Calculated properties

| Crystal | Space group | Case | Functional | Remark | Result | lab value |
|---|---|---|---|---|---|---|
| Sr2ScPO6 | Fm-3m | - | HSE | - | computed minimum direct band gap 5.639 eV | - |
| tetragonal HfN6NbTi4 | #123 | - | r²SCAN | - | enthalpy of formation -1.79 eV per atom | - |
| tetragonal ordered MgIn0.75Ga0.25 | #123 | - | r2SCAN+rVV10 | doubtful: it includes the strain energy of another functional's geometry | enthalpy of formation -0.14 eV per atom | - |
| cubic NbRhTaTi | #216 | - | HSEsol | - | average DOS within approximately ±0.2 eV of the Fermi level 0.843 states/eV per atom | - |
| orthorhombic BaCuScSe3 | #63 | - | r²SCAN | - | enthalpy of formation -1.74 eV per atom | - |
| rhombohedral As2BiSb | #160 | ε_[1-100] = -1%, uniaxial | DFT-LDA | doubtful | Fermi-surface average of vF 5.466 10⁵ m/s | - |
| tetragonal Au4PtRh4 | #139 | - | HSE | - | computed bandgap energy 0.00 eV | - |
| GaNbO4 | Cmcm | - | PBEsol+U | - | orientationally averaged electronic relative permittivity εr,∞ 4.153; isotropically averaged refractive index n(λ → ∞) 2.038 | - |
| trigonal C2LaNSc2 | #164 | using the LaSc2NO2 cell parameters | HISS | - | computed bandgap energy 0.00 eV | - |
| cubic lead hexafluorozirconate | #225 | - | HSE | - | enthalpy of formation -3.40 eV per atom | - |
| L12 PdCu3 | Pm-3m | at 4.5 GPa | rSCAN | - | volume 12.1 A^3/atom | PdCu3 (Pm-3m) at ambient pressure: volume 12.56 Å³/atom (diffraction) |
| SrSbAsO6 | P312 | - | HSE06+BSE | - | EB of the lowest-lying direct exciton 0.725 eV; energy of the first bright exciton 4.535 eV; index of refraction at 589 nm (excitons included) 1.926 | - |
| cubic CuPSr | #216 | - | MACE-MPA-0+D3(BJ) (machine-learned potential) | - | min. optical phonon freq. at Γ (imag. as negative) 89.48 cm-1 | - |
| tetragonal Ba4C2CuNaO10 | #121 | P = 3 GPa | HSE | - | computed minimum direct band gap 3.597 eV | - |
| hexagonal tantalum monosulfide | #187 | - | r2SCAN-L | - | volume 15.5 A^3/atom | - |
| monoclinic ordered BaTe0.6S0.2Se0.2 | #8 | - | HSE | - | computed minimum direct band gap 2.716 eV | - |